ScPtIn (P-62m): theory against experiment

### Lattice constant a
| source | value | notes |
|---|---|---|
| lab | 7.546 Å | single crystal, single-crystal X-ray diffraction |
| r²SCAN | 7.551 Å | calculated |

### Lattice constant c
| source | value | notes |
|---|---|---|
| lab | 3.483 Å | single crystal, single-crystal X-ray diffraction |
| r²SCAN | 3.537 Å | calculated |